First-principles data

1. PdYCd (P6̄2m): PBEsol volumetric mass density 8.125 g/cm³, mean NN distance 2.843 Å, lattice parameter a 7.514 Å, length of lattice vector c 3.858 Å, ⟨d_NN⟩ (Y site, 11-fold coordination) 3.138 Å; vs expt.: a = 7.56 Å (Guinier powder X-ray diffraction)
2. WC-type niobium nitride: PBEsol volumetric mass density 8.341 g/cm³, mean NN distance 2.215 Å, lattice parameter a 2.934 Å, length of lattice vector c 2.856 Å, ⟨d_NN⟩ (Nb site, 6-fold coordination) 2.215 Å; vs expt.: a = 2.95, c = 2.772 Å (WC type, N-deficient, NbN0.80-NbN0.90); NbN (phase not stated): density 8.4 g/cm³ (298 K)
3. 6H-SiC (P63mc), started as P63mc: PBEsol volumetric mass density 3.216 g/cm³, mean NN distance 1.886 Å, lattice parameter a 3.081 Å, length of lattice vector c 15.12 Å, min. NN distance for Si 1.885 Å; vs expt.: density 3.2 g/cm³ (α (6H)), a = 3.08, c = 15.11 Å (α, hexagonal, 300 K)
4. BiAuSe₄ (P2/m): PBEsol volumetric mass density 7.928 g/cm³, mean NN distance 2.555 Å, lattice parameter a 5.408 Å, b-axis length 3.923 Å, length of lattice vector c 7.129 Å, β (conventional cell) 91.50 °